DFT results

In experiments on As4S6 (P21/c), the volume is 23.38 Å³/atom (diffraction). Within r2SCAN+rVV10, As4S6 (Fd-3m) is found to have a volume per atom of 31.9 Å³/atom.
Within r²SCAN, CSi3 (P-4m2) is found to have a ρ_calc of 2.72 g/cc, an energy above the convex hull of competing phases of 412 meV atom⁻¹, a cohesive energy Ec of 5.14 eV atom⁻¹ and a density of states at the Fermi level of 0.07 per eV per atom.
BaCl6Cs2Pb (P2_1/c) was studied in r2SCAN+rVV10, where its mean refractive index change per unit pressure equals 28.56 10⁻³ per GPa, its maximum acousto-optic figure of merit M2 for longitudinal waves equals 38.67 10⁻¹⁵ s³/kg and its largest Brillouin scattering figure of merit n⁷p²/ρv equals 329 10⁻⁹ m² s/kg.
Within r²SCAN, MgZn2-type Tc2Y (10-11) is found to have a surface energy per unit area of 1.96 J/m².
Within HSEsol, BaO5Pb4 (P4/n) is found to have a net spin moment of 0.00 μB per atom.
Within r2SCAN+rVV10, MoW3 (321) (Pm-3n) is found to have a WF of 4.41 eV.
Within Boltzmann equation in r2SCAN+U, Mg4NiO5 (R-3m) (temperature: 300) (remark: without scattering by spins) is found to have an average lattice thermal conductivity at 300 K (r2SCAN+U) of 24.0 W/m-K, a r2SCAN+U BTE phonon thermal conductivity κph in the direction of poorest heat conduction at 300 K of 15.60 W/m-K and a lattice thermal conductivity anisotropy κ_max/κ_min at 300 K (r2SCAN+U, BTE) of 1.80.
MgPt2O4 (P42/mmc) was studied in r²SCAN, where its highest magnetic moment on any atom equals 0.14 μ_B, its magnetisation μ0M equals 0.10 T, its abs((N_↑ − N_↓)/(N_↑ + N_↓)) at EF equals 52 % and its E(lowest non-FM order) − E(FM) equals 6 meV per magnetic atom.
Within r²SCAN, AgGaSTe (Pna2_1) is found to have a ρ_calc of 5.44 g/cc, an energy above the convex hull of competing phases of 37 meV atom⁻¹ and a cohesive energy Ec of 3.18 eV atom⁻¹.
Cu2Nd14P6S7 (0001) (P6_3/mmc) was studied in r²SCAN, where its surface energy per unit area equals 1.39 J/m².
Within r2SCAN+rVV10, Ga3InMg4Sb4Se4 (Pm) is found to have a bulk modulus of 50 GPa.
NaSbSe2 (10-11) (R-3m) was studied in r²SCAN, where its surface energy per unit area equals 0.25 J/m².
Ga6PdPt2 (P-3m1) was studied in r2SCAN, for the best-conducting or the mean polarisation (remark: above a zero of ε1 at 2.86 eV that is too damped to count), where its lowest plasmon energy for the electric field along the most conductive direction or averaged over directions equals 14.93 eV.
BaBi3 (C2/m) was studied in r2SCAN+rVV10, where its net spin moment equals 0.00 μB per atom.
Within r²SCAN, RuVO4 (Cmmm) is found to have a highest magnetic moment on any atom of 0.96 μ_B, a magnetisation μ0M of 0.17 T, an abs((N_↑ − N_↓)/(N_↑ + N_↓)) at EF of 80 % and an E(lowest non-FM order) − E(FM) of -38 meV per magnetic atom.
Ga5La3O12 (010) (Pm) was studied in r²SCAN, where its surface energy per unit area equals 1.07 J/m².
Within r²SCAN, Ni2Te (Pnma) is found to have a calculated band gap Eg of 0.00 eV.
ZrNbC2 (P4/nmm) was studied in r²SCAN, where its ρ_calc equals 7.13 g/cc, its energy above the convex hull of competing phases equals 36 meV atom⁻¹, its cohesive energy Ec equals 7.65 eV atom⁻¹ and its density of states at the Fermi level equals 0.30 per eV per atom.
Within HSE06, Li2O3Pb2 (I2_13) (remark: without LO-TO splitting) is found to have a top zone-centre optical mode of 485 1/cm.
Within r2SCAN+rVV10, zinc-blende BePo (F-43m) (temperature: 300) is found to have a max. principal κL (300 K, BTE, r2SCAN) of 53.58 W/m-K, a direction-averaged phonon thermal conductivity of the isotopically pure crystal at 300 K from the Boltzmann transport equation with r2SCAN of 53.58 W/m-K, a relative weight of four-phonon processes in the scattering of heat-conducting phonons at 300 K from r2SCAN with van der Waals interactions of 13 %, a MFP below which phonons contribute 50% of κ_lat at 300 K (r²SCAN, BTE) of 164.9 nm, a BTE-calculated LTC along the a axis at 300 K using r2SCAN of 53.58 W/m-K and a κL along b at 300 K (r2SCAN, phonon BTE) of 53.58 W/m-K.
Within r²SCAN, BaNa2O (P4/nmm) is found to have a ΔEf of -1.32 eV atom⁻¹.
B4CTi3 (01-15) (R-3m) was studied in r²SCAN, where its WF equals 4.01 eV.
TiNb3 (Immm) was studied in r²SCAN, where its ρ_calc equals 7.63 g/cc, its cohesive energy Ec equals 5.97 eV atom⁻¹ and its density of states at the Fermi level equals 1.515 per eV per atom.
Within strained cells' levels (r2SCAN, without spin-orbit coupling), GaInTe5 (I-4) (temperature: 600, bands: hse06, carriers: electrons, doping: 19) is found to have an electron DP constant of 1.0 eV.